## AsCaO6V (#8)
PBEsol results
remark: doubtful
hole mass (harmonic mean over directions): 6.344 m_e

## AlGdO3 (#167), +3% uniaxial strain along [1-100]
HSE06 results
largest spin moment on one atom: 6.851 μB
experiment: unstrained AlGdO3 (Pnma): ordered moment = 6.1 μB (for Gd, below 0.83 of the Néel temperature, neutron diffraction)

## Al2GaInSe6 (#146)
HSE06@PBE results
calculated smallest direct gap: 1.292 eV

## NbS4Te4W3 (#156), +2.4% biaxial strain in the (0001) plane, other dimensions held
r²SCAN+D3(BJ) results
remark: doubtful
density of states within about 0.4 eV of the Fermi level: 0.222 states/eV per atom

## Cl2Cu (#123)
PBE+D3(BJ) results
formation energy: -0.3 eV per atom
experiment: Cl2Cu (C2/m): formation enthalpy = -220 kJ/mol (298 K)

## Al3As2P (#156)
PBE results
volume: 23 Å³ per atom

## Cd2MgSeTe2 (#156)
PBEsol results
lattice constant a: 4.474 Å
lattice constant c: 10.92 Å
density: 5.115 g/cm³
mean distance to the nearest neighbour: 2.715 Å
shortest distance from Se to its first shell of neighbours: 2.648 Å
longest distance from Se to its first shell of neighbours: 2.657 Å

## HfO6Sr2Ti (#38), +1.5% biaxial strain in the (001) plane
r2SCAN results
energy relative to the unstrained cell: 5.859 meV/atom
mean in-plane stress, positive in tension: 4.911 GPa

## NbO5Ta (#10)
r2SCAN results
lattice constant b: 3.557 Å
density: 4.869 g/cm³
mean distance to the nearest neighbour: 1.856 Å
β of the conventional cell: 90.04 °

## GePd2Pt2Si3 (#6), -3.6% uniaxial strain along [100]
r2SCAN results
lattice constant a: 5.424 Å
lattice constant b: 3.635 Å
lattice constant c: 6.121 Å
density: 10.46 g/cm³
mean distance to the nearest neighbour: 2.420 Å
shortest distance from Pt to its first shell of neighbours: 2.401 Å

## Ba2N (#166)
PBE+D3(BJ) results
volume: 34 Å³ per atom
experiment: volume = 35.03 Å³/atom (293 K, diffraction)

## Cd2Se3Sn2Te (#47)
PBE results
formation energy: -0.4 eV per atom